First-principles data

TiO$_2$ (titanium dioxide) in P4$_2$/nmc, 8 GPa by BLYP (remark: without LO-TO splitting) -> highest zone-center phonon 668 cm⁻¹; vs lab value: TiO2 (rutile, P42/mnm) at ambient pressure: highest zone-centre phonon 826 cm⁻¹ (Raman)
rhombohedral molybdenum disulfide, 1 GPa by PET-OMat-S+D3(BJ) (machine-learned potential) (remark: without LO-TO splitting) -> highest zone-center phonon 453 cm⁻¹; vs lab value: MoS2 (P63/mmc) at ambient pressure: highest zone-centre phonon 470 cm⁻¹ (300 K, infrared reflectivity)